DFT results

1. Fe3Co (space group Cmmm), (010) surface, 4.0 Å film: PBEsol calculated bandgap 0.0 eV
2. BiSbSTe2 (space group Pm): LDA (remark: doubtful: the gap is so narrow that the bands may be crossed or inverted) calculated bandgap 0.1 eV
3. trigonal InScN2 (11-20) surface (space group P3m1, no. 156), 5.3 Å film: r²SCAN+D3(BJ)-ATM calculated bandgap 1.2 eV
4. monoclinic AlSc3N4 (space group C2/m, no. 12): HSE06 calculated bandgap 1.4 eV
5. monoclinic magnesium metavanadate (MgV2O6) (space group C2/m, no. 12), (110) slab, 9.8 Å film: LDA calculated bandgap 2.4 eV
6. orthorhombic zirconium(IV) oxide (ZrO2) (space group Pca21, no. 29): PBE calculated bandgap 3.8 eV [lab value: ZrO2 (phase not stated): band gap 5.6 eV (nominal reported gap)]
7. cubic cadmium(II) selenide (CdSe) (space group Fm-3m, no. 225), (001) slab, 11.5 Å film: PW91 calculated bandgap 0.0 eV [lab value: bulk CdSe (P63mc): band gap 1.8 eV (0 K)]
8. wurtzite InAs (space group P63mc), (10-10) surface, 11.2 Å film: PBEsol calculated bandgap 0.6 eV [lab value: InAs (wurtzite, P63mc): band gap 0.44 eV (nanostructure, 300 K, polarized photocurrent spectroscopy)]
9. rhombohedral Mg2SSe (11-20) surface (space group R-3m, no. 166), 5.6 Å film: r²SCAN calculated bandgap 1.0 eV
10. Mg2CdS3 (space group Cmc21): B3LYP calculated bandgap 4.1 eV
11. orthorhombic GaIn4Sb5 (100) surface (space group Imm2, no. 44), 4.6 Å film: PW91 calculated bandgap 1.2 eV [lab value: bulk Ga0.2In0.8Sb (alloy, F-43m): band gap 0.23 eV (polycrystal, 300 K, electrical and optical)]
12. triclinic Al4Mg (010) surface (space group P-1, no. 2), 18.8 Å film: PBE+D2 calculated bandgap 0.0 eV
13. orthorhombic SnPbO2 (space group Imma, no. 74), sheet, 1 layer: SCAN calculated bandgap 2.9 eV
14. orthorhombic silver(I) nitrite (AgNO2) (space group Imm2, no. 44), sheet, 1 layer: HSE06@PBE calculated bandgap 2.6 eV
15. CoCuAl2 (space group Pmn21), (100) surface, 8.3 Å film: PW91 calculated bandgap 0.0 eV
16. Na4H3F (space group P4/mmm): HSE06@PBE calculated bandgap 5.1 eV
17. cubic Al4AsP3 (space group P-43m, no. 215): RPBE calculated bandgap 1.4 eV
18. ScSbSe2Te (space group R3m): HSE06 calculated bandgap 1.0 eV
19. chalcopyrite CGSe: HSE06 calculated bandgap 1.1 eV [lab value: band gap 1.7 eV (chalcopyrite, 298 K)]
20. orthorhombic Sr2Li2CTe (100) surface (space group Pmn21, no. 31), 8.2 Å film: LDA calculated bandgap 0.3 eV
21. cubic Be4Te3Se (space group P-43m, no. 215): PBE calculated bandgap 1.9 eV
22. SnS2 (space group Fd-3m), (001) surface, 5.3 Å film: HSE06@PBE calculated bandgap 2.2 eV [lab value: bulk SnS2 (CdI2 type, berndtite, P-3m1): band gap 2.2 eV]
23. tetragonal Ti2CTe2 (space group I4/mmm, no. 139): LDA calculated bandgap 0.0 eV
24. chalcopyrite CuAlS2 (space group I-42d): LDA calculated bandgap 1.6 eV [lab value: band gap 3.5 eV (chalcopyrite, 298 K)]
25. potassium fluoride (KF), (001) film, about 14 Å thick, with Ag for the outermost K: PBE calculated bandgap 1.7 eV
26. Na2LiF3 (space group P-3m1), (10-10) surface, 11.0 Å film: HSE06@PBE calculated bandgap 7.2 eV
27. zinc-blende boron monophosphide: HSE06 calculated bandgap 2.0 eV [lab value: band gap 2.0 eV (298 K)]
28. monoclinic Cr5Te8 (space group C2/m): r²SCAN calculated bandgap 0.0 eV
29. Zr4C3N (space group R-3m): PBE calculated bandgap 0.0 eV
30. Sb2Se2Te (space group R3m): LDA calculated bandgap 0.4 eV
31. HfTi2N3 (space group P2/m): PBE calculated bandgap 0.0 eV
32. monoclinic SnPb4MgS6 (110) surface (space group P2/m, no. 10), 7.2 Å film: HSE06 calculated bandgap 2.0 eV